Simulation summary

When NaTlZn2F6 [Pmm2] (at 7.5 GPa) is calculated with WC (remark: doubtful), the hole mass (harmonic mean over directions) is 1.361 m_e.

When Sc2YN3 [Immm] (-0.5% strain applied along the [100] axis) is calculated with r2SCAN, the energy relative to the unstrained cell is 0.408 meV/atom and the uniaxial stress, positive in tension is -1.829 GPa.

We ran PBE on TiO2 (titania) [P6_222] and found that its mean electron effective mass is 1.20 electron masses. In the lab, TiO2 (anatase, I41/amd) shows an electron mass of 1 m_e (smallest effective mass, slightly oxygen-deficient).

We ran PBE on cassiterite (stannic oxide) and found that its hole mass (harmonic mean over directions) is 1.429 m_e.

We ran PBEsol on NiMoP [P-62m] and found that its volume is 12.0 Å³ per atom. In the lab, NiMoP (P-62m) shows a volume of 12.24 Å³/atom (diffraction).

We ran LDA+U on perovskite rubidium manganese trifluoride [Pm-3m] and found that its volume is 14.3 Å³ per atom.

We ran r2SCAN on ScGa3O6 [Cm] (+3% biaxial strain in the (001) plane) and found that its longest distance from O to its first shell of neighbours is 2.057 Å and its strain normal to the (001) plane is -1.948 %.

When h-BN-type magnesia is calculated with RPBE, the volume is 12.0 Å³ per atom. Measurements on MgO (Fm-3m) find a volume of 9.34 Å³/atom (300 K, diffraction).

We ran HSEsol on a 2D sheet of GeSe (germanium monoselenide) (+1% in-plane biaxial strain) and found that its electron affinity is 3.35 eV.

We ran PBEsol on Ta3CN2 [Amm2] and found that its lattice constant a is 2.912 Å, its lattice constant b is 9.153 Å, its lattice constant c is 5.170 Å, its density is 14.05 g/cm³, its mean distance to the nearest neighbour is 2.087 Å and its shortest distance from Ta to its first shell of neighbours is 2.037 Å.

We ran LDA on FeCoSe2 [P-4m2] and found that its mean Fermi velocity is 3.448 10⁵ m/s.

When RuTiO4 [Cmmm] is calculated with PBE (remark: without LO-TO splitting), the highest zone-center phonon frequency is 732 cm⁻¹.

When a 2D sheet of C (carbon) (ε_yy = +2%, other strain components zero, y in-plane and ⊥ shortest lattice vector) is calculated with PET-MAD-S 1.6 (machine-learned potential) (remark: without LO-TO splitting), the highest zone-center phonon frequency is 1353 cm⁻¹.

We ran PBE on gamma-titanium monohydride [P4_2/mmc] (ε_biax = +1.5% in the (001) plane) and found that its strain normal to the (001) plane is -1.331 %.

We ran PBEsol on B82 InNi2 (remark: doubtful) and found that its density of states within about 0.2 eV of the Fermi level is 0.624 states/eV per atom.

When ordered Cd0.5Zn0.5Te [P3m1] is calculated with r2SCAN, the formation energy is -0.54 eV per atom.

We ran PBE on W5V2N7 [Amm2] and found that its computed band gap is 0.00 eV.

We ran SevenNet-0 (machine-learned potential) on ordered Na0.75Rb0.25F [Imma] (ordered Imma structure with 50% unlike-atom pairs) and found that its formation energy is -2.56 eV per atom.

We ran SevenNet-l3i5 (machine-learned potential) on HfAl2CaO6 [I-42m] and found that its volume is 9.9 Å³ per atom.

We ran PBEsol on InAlAsSb [Ima2] (Ima2 order) and found that its energy relative to the Pm order is -4.019 meV/atom.

When In5AlAs6 [Cm] is calculated with PBE, the formation energy is -0.27 eV per atom.

When BaCd3Te4 [Pm-3m] is calculated with PBE, the bulk modulus is 35 GPa.

When rutile germania [P4_2/mnm] (-2.4% strain applied along the [001] axis) is calculated with PBEsol, the lattice constant a is 4.465 Å, the lattice constant c is 2.818 Å, the density is 6.186 g/cm³, the mean distance to the nearest neighbour is 1.865 Å, the shortest distance from O to its first shell of neighbours is 1.865 Å and the longest distance from O to its first shell of neighbours is 1.935 Å. In the lab, unstrained GeO2 (P42/mnm) shows a = 4.396 Å (298 K, X-ray powder diffraction). In the lab, unstrained GeO2 (tetragonal, P42/mnm) shows a density of 6.3 g/cm³.

We ran PBE on Ni3Ru3Fe2 [Pmmm] and found that its net magnetic moment is 0.78 μB per atom.